First-principles data

barium lutetium silver telluride (BaLuAgTe3) (Cmcm) by r2SCAN -> density 6.93 g/cm³, energy above competing phases -11 meV/atom, cohesive energy 4.10 eV/atom
thallium bismuth sulfide (TlBiS4) (Ibca), temperature: 900, bands: hse06, carriers: electrons, doping: 19 by AMSET without the carriers' screening of phonons (r2SCAN's bands fitted to HSE06's, with spin-orbit coupling) -> Seebeck coefficient with 10¹⁹ electrons per cm³ at 900 K by AMSET -344 μV/K, peak power factor with electrons at 900 K by AMSET 6.6 μW/(cm K²), peak power factor with electrons at 900 K by AMSET along the best axis 7.7 μW/(cm K²), ratio of the best axis's peak power factor with electrons at 900 K by AMSET to the worst axis's at that doping 1.4, peak figure of merit with electrons at 900 K for an assumed lattice 0.51
strontium lanthanum copper oxide (Sr2LaCu3O7) (Pmmm), (112) face by r2SCAN -> surface energy 0.97 J/m²
Al1 N1 O1 Zn1 (P3m1), temperature: 300, grain: 20 by Boltzmann equation in the hybrid HSE06 -> mean lattice thermal conductivity at 300 K by the Boltzmann equation in HSE06 61.68 W/(m K), lattice thermal conductivity in its worst direction at 300 K by the Boltzmann equation in HSE06 49.87 W/(m K), ratio of the best direction's lattice thermal conductivity to the worst's at 300 K by the Boltzmann equation in HSE06 1.36, mean width of the phonons, as a share of their frequency, at 300 K by the Boltzmann equation in HSE06 0.53 %, share of the lattice thermal conductivity that is tunnelling between modes at 300 K by the Boltzmann equation in HSE06 0.11 %, mean lattice thermal conductivity in HSE06 at 300 K in grains of 20 nm 13.2 W/(m K)
InPb2Bi intermetallic (P-6m2), (11-24) face by r2SCAN+rVV10 (remark: perhaps lowered by a distortion) -> surface energy 0.44 J/m²
alpha-Sr2VO4, double counting: following, bands: r2scan, kelvin: 600 by r2SCAN+DMFT at 600 K, paramagnetic, with an assumed rate for phonons (remark: with mostly assumed scattering) -> paramagnet's resistivity at 600 K by DMFT 245 μΩ cm
Cs3RbPb2Ge2 (C2) by r2SCAN -> volume 45.2 Å³ per atom
B1 Ca2 Cl1 N2 (R-3m) by r2SCAN -> net magnetic moment 0.00 μB per atom
cobalt beryllium silicide (Co3BeSi4) (R-3m) by anisotropic Eliashberg theory in r2SCAN -> superconducting temperature by anisotropic Eliashberg theory in r2SCAN 0.6 K
rock-salt HgTe (Fm-3m) by r2SCAN+rVV10 -> volume 27.6 Å³ per atom [experimental value: HgTe (F-43m): volume 33.85 Å³/atom (diffraction)]
yttrium thorium carbide (YTh3C4) (Cmmm) by PBEsol -> formation energy -0.23 eV per atom
beryllium boride (Be3B2) (R-3c) by r2SCAN -> formation energy 0.23 eV per atom
O5 Se2 Zn1 (Pbcn) by r2SCAN+rVV10 -> formation energy -1.06 eV per atom [experimental value: formation enthalpy -888.3 kJ/mol (298 K, approximate, derived from dissolution enthalpy, acid solution calorimetry)]
Si7S4 (I-42m), temperature: 300 by r2SCAN -> lattice thermal conductivity along c at 300 K by the Boltzmann equation in r2SCAN 7.02 W/(m K)
Al4 Cu4 P12 Se4 Si7 (P-4) by r2SCAN with the gap of HSE06, with independent particles -> highest principal refractive index at 1310 nm 3.05
Nb3 O12 Pb1 Rb1 W1 (R3m) by r2SCAN -> formation energy -2.52 eV per atom
double perovskite Sr2MgTeO6 (101) surface (I4/m) by r2SCAN (remark: may be polar) -> surface energy 2.10 J/m²
Al4 As7 Ga2 Li1 Sn1 (R3m) by r2SCAN -> formation energy -0.52 eV per atom
C15 YFe2 by r2SCAN -> formation energy 0.04 eV per atom
In1 P1 S1 Zn1 (R3m) by r2SCAN+rVV10 -> bulk modulus 72 GPa
Au1 Ga2 Ir8 Si7 Ta9 (001) surface (I-4m2) by r2SCAN -> work function 4.45 eV
B2 N2 Sc1 Ti2 (P63/mmc), spin-orbit: if heavy by r2SCAN -> phonon-limited resistivity at 300 K along the best direction in r2SCAN, with any correction for spin-orbit coupling 30.83 μΩ cm, ratio of the highest to the lowest resistivity by direction in r2SCAN, with any correction for spin-orbit coupling 1.35, phonon-limited resistivity at 77 K by Ziman's formula 1.40 μΩ cm, rise of the phonon-limited resistivity with temperature at 300 K in r2SCAN, with any correction for spin-orbit coupling 0.491 % per K, Drude lifetime of the electrons at 300 K in r2SCAN, with any correction for spin-orbit coupling 10.7 fs, plasma energy in r2SCAN, with any correction for spin-orbit coupling 3.69 eV
BaGe2Te5 (Fd-3m) by r2SCAN+rVV10 -> volume 37.5 Å³ per atom
F7 P1 Si1 (P213) by r2SCAN+rVV10 -> net magnetic moment 0.00 μB per atom